AlNbO4 (aluminum orthoniobate) [P-4m2] by r²SCAN (remark: doubtful) -> m_h* (harmonic average over directions) 1.052 m₀
KNbO3 [Amm2] by PBE0 (remark: doubtful: the cell may not be fully relaxed) -> computed lowest direct band-gap energy E_dir 4.970 eV
CdF4Pb [P4/mmm] by SevenNet-l3i5 (machine-learned potential) -> B_0 76 GPa
Te4Ti3 [C2/m], -0.5% biaxial strain parallel to (001) by PET-OMat-S (machine-learned potential) -> volume per atom 24.3 Å3/atom
orthorhombic platinum monosilicide, -3% biaxial strain parallel to (001) by GGA-PBEsol -> a-axis length 5.418 Å, b lattice parameter 3.499 Å, lattice constant c 6.105 Å, calculated density 12.81 g/cm^3, mean nearest-neighbour distance 2.409 Å, d_min(Si–first shell) 2.409 Å; vs lab value: PtSi (oP8, Pnma): a = 5.93 Å (on the paper's own axes); unstrained PtSi (MnP type, Pnma): density = 12.4 g/cm³
B2NP [R3m] by SevenNet-0 (machine-learned potential) -> B_0 249 GPa
Ge3Si [P3m1], +0.75% biaxial strain parallel to (0001) by LDA (remark: doubtful: the gap is so narrow that the bands may be crossed or inverted) -> computed lowest direct band-gap energy E_dir 0.135 eV
Sc2O3 [R3m], -1.2% uniaxial strain along [11-20] by GGA-PBE (remark: doubtful) -> electron band mass 0.88 m₀
MoS2Se2W [P-6m2] by PBE+D3(BJ) -> m_h* (harmonic average over directions) 0.750 m₀
BN (boron nitride) [P-6m2], +3% biaxial strain parallel to (0001) by HSE06@PBE -> computed E_g 5.51 eV; vs lab value: unstrained BN (P-6m2): optical gap = 6.04 eV (deep-UV cryogenic micro-photoluminescence of the exciton)
MgGaCH [P4/mmm], on the lattice of MgAlCH by GGA-PBEsol (remark: without LO-TO splitting) -> highest optical phonon frequency at Γ 847 cm⁻¹
INa3S [R3m] by PBEsol+D3 -> relative total energy (Pm-3m phase taken as zero) 0.00 meV atom⁻¹
TiN (titanium(III) nitride), -2.4% [111] uniaxial strain by GFN1-xTB (tight binding) (remark: without LO-TO splitting) -> highest optical phonon frequency at Γ 295 cm⁻¹
SmS [Fm-3m], +1% uniaxial strain along [110] by PET-OMat-S (machine-learned potential) -> E_strain 0.154 meV atom⁻¹, axial stress under uniaxial loading (tensile positive) 0.251 GPa
SnGeTe2 [Pmn21], +1.6% biaxial strain in the (010) plane, other dimensions held by optB88-vdW -> E_strain 3.438 meV atom⁻¹, average of the two in-plane principal stresses (tension taken as positive) 1.046 GPa
Hf2Si4TaV [Pmmm] by PET-MAD-S 1.6 (machine-learned potential) (remark: without LO-TO splitting) -> highest optical phonon frequency at Γ 380 cm⁻¹
Ag3InSnZn3 [Pm] by GGA-PBEsol -> formation energy from the elements 0.03 eV atom⁻¹
AuSiAs [F-43m], on the lattice of NiSiAs by GGA-PBE -> computed E_g 0.00 eV
C3W2Zr2 [R3m], ε_biax = +1% in the (0001) plane, all other strains zero by r²SCAN -> computed E_g 0.00 eV
ZnS (zinc monosulfide) [P6_3/mmc] by GGA-PBEsol -> volume per atom 16.0 Å3/atom; vs lab value: ZnS (P63mc): volume = 19.81 Å³/atom (diffraction)
Au4Cu2Pd3Sb3 [P3m1] by r²SCAN -> DOS within ~0.4 eV of E_F 0.458 states/eV per atom
Pb3Si3Sn2 [Pm] by GGA-PBEsol (remark: doubtful: it includes the strain energy of another functional's geometry) -> formation energy from the elements 0.32 eV atom⁻¹
BaFe2HfO6 [R3], +2% biaxial strain parallel to (10-10) by GGA-PBE -> total magnetic moment per atom 0.00 Bohr magnetons per atom
zinc blende aluminum monophosphide, under an applied pressure of 6 GPa by RPBE+D3 -> volume per atom 19.3 Å3/atom